Computed values

- Co2LuLaSi2 (space group Imma): PBEsol volume 18 Å³ per atom
- Zn2Cu2MgSr (space group P-3m1): OFR2 volume 19 Å³ per atom
- Sn2TiZrS2Se6 (space group Cm): rVV10 volume 25 Å³ per atom
- Mg3HgS2Te2 (space group Cm): HSE06 volume 28 Å³ per atom
- InNiRuZr (space group F-43m): LDA volume 16 Å³ per atom
- SnY6GeC2 (space group Fm-3m): WC volume 22 Å³ per atom
- CsCl-type MnNi, +4.5% strain applied along the [001] axis: r2SCAN volume 12 Å³ per atom [expt.: unstrained MnNi (Pm-3m): volume = 13.23 Å³/atom (diffraction)]
- CrCoN2 (space group P63mc): HSE06 (remark: doubtful: a missing or small moment may come from starting with too little spin, or none) volume 8 Å³ per atom
- Ti2AlAg (space group P4/mmm): HSE12 volume 16 Å³ per atom
- Y4AuZn (space group P4/mmm): PBEsol volume 25 Å³ per atom
- Pd2MgSb (space group Immm): PBEsol volume 17 Å³ per atom
- SrH2SeS (space group P3m1): PET-MAD-S 1.6+D3(BJ) (machine-learned potential) volume 23 Å³ per atom
- LiAuNb (space group Cmme), P = 6 GPa: HISS volume 15 Å³ per atom
- BaCaBiH (space group P-6m2): LAK volume 31 Å³ per atom
- RuSi2 (space group P4/mmm): r2SCAN volume 14 Å³ per atom
- orthorhombic lanthanum yttriate (space group Pnma), P = 9 GPa: r2SCAN volume 14 Å³ per atom
- LaRu2Si2N (space group I4/mmm): SevenNet-l3i5 (machine-learned potential) volume 17 Å³ per atom
- Al2GaInN4 (space group P-42m), -1% equibiaxial strain in (001): PET-OMat-S (machine-learned potential) volume 12 Å³ per atom
- ULi3O4 (space group I4/mmm), +2% strain applied along the [100] axis: PET-OMat-S (machine-learned potential) volume 11 Å³ per atom
- NiBa3O4 (space group R-3c), +2.4% strain applied along the [11-20] axis: r2SCAN volume 19 Å³ per atom
- Nb3W4 (space group I4/mmm): PBEsol volume 16 Å³ per atom
- HgCu2GeS2Te2 (space group Fmm2), +1.6% equibiaxial strain in (010): HSE06 volume 25 Å³ per atom
- Cr2Ti (space group Fd-3m), +1.5% equibiaxial strain in (001): MACE-MPA-0 (machine-learned potential) volume 14 Å³ per atom [expt.: unstrained Cr2Ti (P63/mmc): volume = 14.05 Å³/atom (diffraction)]
- V2InLuO8 (space group I-4): BEEF-vdW volume 12 Å³ per atom
- Ga5InNP4As (space group R3): r2SCAN volume 20 Å³ per atom
- PbHg7SSe7 (space group P3m1): r2SCAN volume 30 Å³ per atom
- ScLa2SbTe6 (space group Cm): LDA volume 34 Å³ per atom
- HfPd3 (space group Pm-3m): r2SCAN volume 16 Å³ per atom [expt.: HfPd3 (P63/mmc): volume = 15.57 Å³/atom (diffraction)]
- SnCd2Pb4Te7 (space group R3m): PBEsol volume 31 Å³ per atom
- Hg3SSe2 (space group Cmc21): r2SCAN volume 28 Å³ per atom
- NbNi2Si2 (space group I4/mmm): r2SCAN volume 13 Å³ per atom
- In3Ru (space group P42/mnm), +0.8% strain applied along the [110] axis: vdW-DF volume 25 Å³ per atom